BiZnK (P-6m2, hexagonal)
functional: LDA
formation energy from the elements: -0.3 eV per atom

Ti4KCO4 (R-3m, rhombohedral)
functional: r2SCAN
mass per unit volume: 4.62 g cm⁻³
energy of cohesion: 6.17 eV per atom
electronic DOS g(EF): 0.425 per eV per atom

Tc2NiNaO6 (C2/m, monoclinic)
functional: r²SCAN+U
V/N: 13 Å³/atom

Mn4Sr3Si2As2 (I4/mmm, tetragonal)
functional: r2SCAN
formation energy from the elements: -0.7 eV per atom

Hf2SrBaO6 (Pmma, orthorhombic)
functional: HSE06
computed min. direct gap: 5.46 eV

SbSe2F6 (P-1, triclinic)
functional: r²SCAN+D4
formation energy from the elements: -1.9 eV per atom

HgRb2F4 (R3m, rhombohedral)
functional: HSE06
formation energy from the elements: -2.2 eV per atom

RbCuBr3Cl (C2)
functional: r²SCAN+rVV10
magnetization M: 0.0 μB/atom

Ca3GeN (Pm-3m)
functional: r2SCAN
formation energy from the elements: -0.9 eV per atom

AuCaF7 (P-1, triclinic)
functional: r2SCAN
energy cost of F2 loss: 1.29 eV per molecule
mass loss as F2 in the first decomposition step: 10.3 %

Cs4KGdO4 (R3)
functional: PBE
maximum local magnetic moment: 6.74 μ_B
spontaneous magnetization: 0.26 T
E(lowest non-FM order) − E(FM): 0.0 meV per magnetic atom

BiLi5O5 (C2/m, monoclinic)
functional: HSE06
computed min. direct gap: 3.56 eV

Rb2Cu2TiS4 (P42/mcm)
functional: r²SCAN+rVV10
mass per unit volume: 3.88 g cm⁻³
energy above the lowest-energy combination of other phases: -84 meV atom⁻¹
energy of cohesion: 4.26 eV per atom

Y4N2SeS2 (C2/m, monoclinic)
functional: r2SCAN
mass per unit volume: 4.44 g cm⁻³
energy above the lowest-energy combination of other phases: 19 meV atom⁻¹
energy of cohesion: 6.01 eV per atom

CsPbF3 (R3c)
functional: HSE06
computed min. direct gap: 4.78 eV

MnNbP (Pnma, orthorhombic)
functional: r2SCAN
magnetization M: 0.0 μB/atom

AlPO4-34
functional: r2SCAN
magnetization M: 0.0 μB/atom

BaZnCO3F2 (P63/m, hexagonal)
functional: r²SCAN+rVV10
magnetization M: 0.0 μB/atom

AlMgLiAs2 (P3m1, trigonal)
functional: r2SCAN
V/N: 21 Å³/atom

ThRh4B4 (P42/nmc)
functional: r2SCAN
magnetization M: 0.0 μB/atom

Mg2O3H2 (P-3m1, trigonal)
functional: r²SCAN+D3
formation energy from the elements: -2.2 eV per atom

Cu5AgI6 (P3m1, trigonal)
functional: r²SCAN+rVV10
magnetization M: 0.0 μB/atom

Sn2Fe3F13 (P-1, triclinic)
functional: PBE
magnetization M: 0.0 μB/atom

NaClO4 (F-43m, cubic)
functional: PBE0
computed min. direct gap: 7.07 eV
mass per unit volume: 2.03 g cm⁻³
energy above the lowest-energy combination of other phases: 221 meV atom⁻¹
experiment: NaClO4 (phase not stated): density = 2.499 g/cm³ (orthorhombic)

OsTh4As3 (P4/nmm, tetragonal)
functional: r2SCAN
computed E_gap: 0.0 eV

SBr4 (I-43m, cubic)
functional: r²SCAN+rVV10
formation energy from the elements: 0.0 eV per atom

RuSiS (P21/c, monoclinic)
functional: r2SCAN
formation energy from the elements: -0.5 eV per atom

Ni2SiO4 (P-3)
functional: r²SCAN+U
remark: the magnetic order is undecided
magnetization M: 0.0 μB/atom

LaSr2NaSe4 (Cmmm, orthorhombic)
functional: r2SCAN
mass per unit volume: 4.52 g cm⁻³
energy above the lowest-energy combination of other phases: 3 meV atom⁻¹
energy of cohesion: 4.54 eV per atom

HSi2O3Cl (R3m)
functional: optB86b-vdW
mass per unit volume: 1.95 g cm⁻³
energy above the lowest-energy combination of other phases: 45 meV atom⁻¹

TiCr2S4 (Cm, monoclinic)
functional: r2SCAN
remark: the magnetic order is undecided
maximum local magnetic moment: 3.26 μ_B
spontaneous magnetization: 0.19 T
absolute DOS spin polarization at EF: 76 %
E(lowest non-FM order) − E(FM): -32 meV per magnetic atom

Hg6Si2O7 (C2/m, monoclinic)
functional: r2SCAN
V/N: 17 Å³/atom
experiment: volume = 16.74 Å³/atom (diffraction)